Computed values

Crystal	Space group	Theory	Remark	Computed band gap [eV]	experiment
rhombohedral Sc2Tb	R-3m	r2SCAN meta-GGA	4f levels left out	0.0	-
orthorhombic Ti2Ca3O7	Cmc2_1	r2SCANh	-	3.8	band gap 3.94 eV (single crystal, 300 K, optical absorption)
BaBe2Si2O7	Pmn21	HSE06 hybrid DFT	-	7.6	-
orthorhombic SnIrY	Pnma	r2SCAN meta-GGA	-	0.0	-
V3Te4	C2/m	r2SCAN meta-GGA	-	0.0	-
monoclinic PbBa2O3	P2_1/c	HSE06 hybrid DFT	-	3.5	-
orthorhombic GeS	Pnma	rev-vdW-DF2	-	1.1	band gap 1.6 eV
Ba2InSbS5	Pnma	r2SCAN+rVV10	-	2.4	-
antiperovskite Na3OCl	-	HSE06 hybrid DFT	-	3.6	-
trigonal Mg5SrP4	P-3m1	HSE06 hybrid DFT	-	1.9	-
B8 barium oxide	-	HSE06 hybrid DFT	-	3.8	BaO (phase not stated): band gap 3.8 eV (123 to 303 K)
zinc-blende InAs	F-43m	r2SCAN meta-GGA	-	0.1	band gap 0.36 eV (cubic, 300 K)
cubic GaAcO3	Pm-3m	TASK	-	4.9	-
orthorhombic Cu9Ni2Y3	Immm	r2SCAN meta-GGA	-	0.0	-
BeZnSi2P4	I-4	r2SCAN meta-GGA	-	1.6	-
La5Ir2	C2/c	r2SCAN meta-GGA	-	0.0	-